With DFT (LDA), we obtain for MnFeCoNi in I-4m2 a DOS within ~0.2 eV of E$_F$ of 1.292 states/eV per atom, an avg. Fermi velocity v$_F$ of 2.345 10⁵ m/s, an electron spin polarization in an energy window around E$_F$ of 21.33 %, a G$_{VRH}$ of 147.1 GPa, a Young's modulus (Voigt–Reuss–Hill average) of 374.2 GPa and an elastic tensor component C$_{11}$ of 366.1 GPa. Experimentally, MnFeCoNi (Fm-3m) has a shear modulus of 77 GPa (polycrystal).
With SCAN0, we obtain for hexagonal GaTlSSe in P6$_3$mc, #186 (+3.6% [11$\bar{2}$0] uniaxial strain, lateral dimensions fixed) a calculated VBM–CBM gap of 1.46 eV.
Calculations on Au8In2Bi in P-1 (+1.6% biaxial strain in the (100) plane) with DFT (PBEsol) yield a DOS within ~0.4 eV of E$_F$ of 0.326 states/eV per atom, an E(ε) − E(0) of 2.921 meV per atom and a half-trace of the in-plane stress tensor (compression negative) of 1.516 GPa.
Calculations on monoclinic zirconium iridium silicide Zr$_3$Ir$_2$Si$_4$ in C2/m, #12 with r2SCAN-L yield a DOS within ~0.2 eV of E$_F$ of 0.436 states/eV per atom.
Calculations on B19 IrW (+2.4% [001] uniaxial strain) with DFT (r2SCAN) yield a maximum distance from Ir to its first-shell neighbors of 2.856 Å and a ⟨ε$_⊥$⟩ of -0.551 %.
With DFT (PBEsol), we obtain for ErTaO4 in P2/c a volume per atom of 12.0 Å3/atom. Experimentally, ErTaO4 (P2/c) has a volume of 12.17 Å³/atom (diffraction).
With DFT (PBEsol), we obtain for trigonal PbScIO$_6$ in P312, #149 (at the lattice parameters of GaPbIO$_6$) a G$_{VRH}$ of 36.33 GPa, a Young's modulus (Voigt–Reuss–Hill average) of 98.95 GPa, an elastic tensor component C$_{11}$ of 209.0 GPa, an elastic tensor component C$_{12}$ of 138.8 GPa and an elastic tensor component C$_{13}$ of 80.89 GPa.
With hybrid DFT (HSE06), we obtain for hexagonal manganese nickel germanide Mn$_2$Ni$_3$Ge in P6$_3$/mmc, #194 a ΔH$_f$ of -0.36 eV/atom.
Calculations on hexagonal YFe$_3$Ni$_2$ intermetallic in P6/mmm, #191 with PET-OMat-S (machine-learned potential) yield an elastic tensor component C$_{44}$ of 51.65 GPa, a ν (Hill average) of 0.264, a polycrystalline longitudinal elastic wave velocity v$_l$ of 4.866 km s⁻¹, a polycrystalline shear wave velocity of 2.754 km s⁻¹ and a Debye temperature (elastic) of 376.2 K.
With DFT (PBEsol), we obtain for hexagonal lanthanum oxide ((11$\bar{2}$0) biaxial strain, ε = -1%) a lowest optical-branch frequency at the BZ center (negative for an imaginary mode) of 105.7 cm-1, an average electronic part of the relative permittivity of 4.896 and a directionally averaged long-wavelength refractive index of 2.213. Experimentally, unstrained La2O3 (P-3m1) has an electronic permittivity of 4 (from refractive index squared) and a refractive index of 2.03 (at 589 nm).
Calculations on a sheet of Sn2GeSe6 (-1% biaxial strain in its plane) with DFT (PBEsol) yield an E(ε) − E(0) of 2.496 meV per atom and a mean in-plane 2D stress (positive = tensile) of -0.926 N/m.
With MACE-MPA-0 (machine-learned potential), we obtain for wurtzite cadmium sulfide in P6$_3$mc, #186 ((10$\bar{1}$0) biaxial strain, ε = +1%) an E(ε) − E(0) of 1.131 meV per atom and a half-trace of the in-plane stress tensor (compression negative) of 0.697 GPa.
Calculations on cubic Lu$_4$NO$_3$ in Pm$\bar{3}$m, #221 with SevenNet-l3i5 (machine-learned potential) yield a bulk modulus K of 212 GPa.
With DFT (LDA), we obtain for orthorhombic nickel monosilicide in Pnma, #62 a DOS within ~0.2 eV of E$_F$ of 0.277 states/eV per atom.
Calculations on tetragonal gadolinium oxychloride in P4/nmm, #129 with SevenNet-0 (machine-learned potential) yield a volume per atom of 17.9 Å3/atom.
Calculations on Ga2SnI6 in R3 with SevenNet-0+D3(BJ) (machine-learned potential) yield a volume per atom of 39.3 Å3/atom.
With evGW0@r2SCAN, we obtain for tetragonal CdK$_2$GeSe$_4$ in I$\bar{4}$, #82 a calculated VBM–CBM gap of 3.26 eV.
Calculations on BaMgAu in P-62m (+3% uniaxial strain along [11-20]) with SevenNet-0 (machine-learned potential) (remark: doubtful: it relaxed to a cell whose proportions differ from the given one's by over 8%) yield a volume per atom of 30.3 Å3/atom.
With DFT (PBEsol), we obtain for orthorhombic Hg$_7$O$_3$Cl$_2$ in Pbcm, #57 ((001) biaxial strain, ε = -1%) an E(ε) − E(0) of 0.839 meV per atom and a half-trace of the in-plane stress tensor (compression negative) of -0.581 GPa.
With r2SCAN0, we obtain for monoclinic strontium calcium bromide Sr$_2$CaBr$_6$ in C2/m, #12 (+1.5% [001] uniaxial strain, lateral dimensions fixed) a calculated VBM–CBM gap of 6.49 eV.
With hybrid DFT (HSE06), we obtain for B2 NiTi in Pm-3m a bulk modulus K of 175 GPa. In the lab, it shows a bulk modulus of 140 GPa (B2).
Calculations on orthorhombic titanium vanadium chromium nitride TiVCr$_2$N$_4$ in Pmmm, #47 with hybrid DFT (HSE06) (remark: doubtful) yield a calculated VBM–CBM gap of 0.00 eV.
With DFT (r2SCAN), we obtain for trigonal GaB$_2$NSb$_2$ in P3m1, #156 an elastic tensor component C$_{33}$ of 255.0 GPa, an elastic tensor component C$_{44}$ of 61.23 GPa, a ν (Hill average) of 0.214, a polycrystalline longitudinal elastic wave velocity v$_l$ of 5.827 km s⁻¹, a polycrystalline shear wave velocity of 3.514 km s⁻¹ and a Debye temperature (elastic) of 456.9 K.
With DFT (r2SCAN), we obtain for orthorhombic Mo$_2$Ti$_2$CN in Imm2, #44 a DOS within ~0.2 eV of E$_F$ of 0.746 states/eV per atom.
Calculations on cubic cesium potassium rhodium chloride Cs$_2$KRhCl$_6$ in Fm$\bar{3}$m, #225 with hybrid DFT (HSE06) yield a calculated VBM–CBM gap of 3.45 eV.
Calculations on triclinic Rh$_4$Au$_2$Ni$_5$ intermetallic in P$\bar{1}$, #2 with rVV10 yield a DOS within ~0.4 eV of E$_F$ of 1.582 states/eV per atom, an electron spin polarization in an energy window around E$_F$ of -17.19 % and a maximum local spin moment of 0.495 μ_B.
With DFT (r2SCAN), we obtain for monoclinic Pb$_4$Ca$_2$Se$_3$S$_3$ in P2/m, #10 a ΔH$_f$ of -1.23 eV/atom.
With PET-OMat-S (machine-learned potential), we obtain for tetragonal TiNb$_4$ intermetallic in I4/m, #87 (external pressure of 3 GPa) a volume per atom of 17.7 Å3/atom.
With rVV10, we obtain for triclinic C$_{10}$H$_{14}$O$_4$Pt in P$\bar{1}$, #2 ((001) biaxial strain, ε = -1%) an electron band mass of 2.55 m_e.
With OFR2, we obtain for orthorhombic TaFeIrNi intermetallic in Pmmm, #47 a net magnetization of 0.42 μ_B/atom.
With DFT (r2SCAN), we obtain for HfCoGe in Pnma (-2.4% biaxial strain in the (001) plane) a maximum distance from Co to its first-shell neighbors of 2.483 Å and a lattice strain perpendicular to the (001) planes of 2.368 %.
Calculations on L12 Ru$_3$Nb (-1.2% [110] uniaxial strain) with DFT (r2SCAN) yield a DOS within ~0.2 eV of E$_F$ of 1.066 states/eV per atom, an avg. Fermi velocity v$_F$ of 5.004 10⁵ m/s and an axial stress under uniaxial loading (tensile positive) of -4.261 GPa.